Compound & Space group & System & Theory & Remark & Result & measured \\
\hline
B20 CoSi & - & - & AM05 & - & atomic volume 10.5 Å³/atom & - \\
NiO & Fm-3m & - & HSE06+D3 & D3 may have made this false; without LO-TO splitting & ω_max(Γ) 396 cm-1 & highest zone-centre phonon = 399 cm⁻¹ (at room temperature, by infrared reflectivity, on a single crystal) \\
orthorhombic Ta2CaO6 & - & - & r2SCAN0 & - & static dielectric constant 36.2 & Ta2CaO6 (phase not stated): static permittivity = 21.2 (ceramic, microwave frequency) \\
Ag2Gd & No. 139 & - & PBE+D3 & in its own antiferromagnetic order & magnetization M 0.00 μ_B/atom & - \\
Magnéli phase V4O7 & - & - & PBE0 & - & spin moment at the V site 1.48 Bohr magnetons & - \\
NiTa2O6 & P42/mnm & on the r2SCAN+U structure & G0W0@r2SCAN+U & - & calculated bandgap 4.43 eV & - \\
BaLa2In2Se7 & Pbam & - & r²SCAN & - & atomic volume 28.1 Å³/atom & - \\
Ga5Ba4LiSe12 & No. 114 & - & r²SCAN & - & atomic volume 28.1 Å³/atom & volume = 27.35 Å³/atom (93 K, diffraction) \\
alpha-Mn2SiO4 & - & - & r2SCAN+D3 & D3 may have made this false & lattice constant a 10.467 angstrom; unit cell dimension b 6.238 angstrom; c-axis lattice parameter 4.884 angstrom & a = 10.596, b = 6.257, c = 4.902 Å (diffraction, on the paper's own axes) \\
zircon-type VBiO4 & - & - & optB86b-vdW & - & shear modulus (isotropic average) 35.6 GPa; effective isotropic Young modulus Y 97.2 GPa; Poisson's ratio (polycrystalline average) 0.365; elastic stiffness c11 201 GPa; elastic stiffness c12 43.7 GPa; elastic stiffness c13 86.3 GPa & - \\
alpha-CsCl & - & - & LDA & - & lattice constant a 3.970 angstrom & a = 4.11 Å (CsCl type, 298 K) \\
BiTlS2 & No. 166 & - & vdW-DF3-opt2 & - & lattice constant a 4.118 angstrom; c-axis lattice parameter 21.976 angstrom & a = 4.104, c = 21.872 Å (295 K, diffraction) \\
AlN & - & - & LDA & the highest polar mode's & zone-center TO phonon frequency 678 cm-1 & zone-centre TO phonon = 668 cm⁻¹ (wurtzite, E1, Raman) \\
Eu3S4 & No. 220 & - & RPBE & - & atomic volume 23.5 Å³/atom & volume = 22.14 Å³/atom (diffraction) \\
C & No. 227 & - & rev-vdW-DF2 & - & shear modulus (isotropic average) 520 GPa; effective isotropic Young modulus Y 1117 GPa; Poisson's ratio (polycrystalline average) 0.0748; elastic stiffness c11 1054 GPa; elastic stiffness c12 130 GPa; elastic stiffness c13 130 GPa & shear modulus = 540 GPa (diamond, 298 K, polycrystalline average), Young's modulus = 1140 GPa (single crystal, GHz ultrasonic interferometry), Poisson's ratio = 0.07 (diamond, 298 K), C11 = 1079 GPa (single crystal, 300 K), C12 = 125 GPa (diamond, single crystal, 298 K, adiabatic) \\
orthorhombic Ca2Ge & - & - & vdW-DF3-opt2 & - & enthalpy of formation -0.69 eV atom⁻¹ & - \\
scheelite-type CaMoO4 & I41/a & on the r2SCAN structure & GLLB-SC & - & calculated E_g (direct) 5.54 eV & band gap = 4.5 eV (tetragonal scheelite, single crystal, optical absorption) \\
LaCuOS & P4/nmm & - & r2SCANh & - & lattice constant a 3.980 angstrom; c-axis lattice parameter 8.535 angstrom & a = 3.993, c = 8.553 Å (ZrCuSiAs type) \\
Ti2CS & No. 194 & - & BEEF-vdW & - & shear modulus (isotropic average) 132 GPa; effective isotropic Young modulus Y 318 GPa; Poisson's ratio (polycrystalline average) 0.200; elastic stiffness c11 326 GPa; elastic stiffness c12 93.5 GPa; elastic stiffness c13 99.3 GPa & shear modulus = 125 GPa (hexagonal 211 MAX phase, ceramic, 300 K, ultrasonic echo-pulse), Young's modulus = 290 GPa (hexagonal 211 MAX phase, ceramic, 300 K, ultrasonic echo-pulse), Poisson's ratio = 0.16 (211 MAX phase) \\
Ti3SiC2 & P63/mmc & - & r2SCAN+rVV10 & - & atomic volume 11.9 Å³/atom & volume = 11.89 Å³/atom (diffraction) \\
cubic spinel Cr2CdO4 & - & - & SCAN & - & calculated E_g (direct) 2.61 eV & - \\
cubic RbBH4 & No. 216 & - & AM05 & - & enthalpy of formation -0.35 eV atom⁻¹ & RbBH4 (Fm-3m): formation enthalpy = -59 kcal/mol, or -0.426 eV/atom \\
MoAg2I4O14 & No. 15 & based on the r2SCAN crystal structure & HSE06 & - & calculated bandgap 3.20 eV & - \\
titanite-type CaSi2O5 & C2/c & - & vdW-DF2 & - & elastic stiffness c33 329 GPa; elastic stiffness c44 25.7 GPa; elastic stiffness c66 83.0 GPa & - \\